DFT results

formula, space group, method, calculated bandgap [eV], lab value
KNaSe, Pnma, DFT-HSE06, 3.13, -
Na6Sr18FeRu5O36, P-3, DFT-HSE06, 2.70, -
FePd4, P4/mmm, DFT-r2SCAN, 0.00, -
CaV2O6, C2/m, DFT-HSE06, 4.12, -
Ba2Si3O8, P21, DD-r2SCANH with spin-orbit coupling, 8.37, -
CsNbB2O6, Pmn21, DD-r2SCANH with spin-orbit coupling, 6.51, -
A15 Nb3Sn, -, DFT (LDA), 0.00, "band gap 0 eV (A15, a metal, no gap)"
K4CdAs2, R-3m, an optimally tuned hybrid with spin-orbit coupling, 1.73, -
KCu7S4, P1, DFT-HSE06, 1.46, -
Ag2HgSnSe3S, Cm, G0W0 with spin-orbit coupling, 0.34, -
geikielite (MgTiO3), R-3, HSEsol, 5.40, band gap 3.7 eV (geikielite)
Ti15TcN8, Imm2, DFT-r2SCAN, 0.00, -
MgGa2GeN4, Pmn21, DFT-HSE06, 3.65, -
MgZn2O3, Cmc21, HSEsol, 3.38, "MgZn2O3 (alloy, P63mc): band gap 3.99 eV (film, optical transmission)"
Bi2InTe4, R-3m, rev-vdW-DF2, 0.00, -
tetragonal PbTiO3, P4mm, DD-r2SCANH with spin-orbit coupling, 3.40, -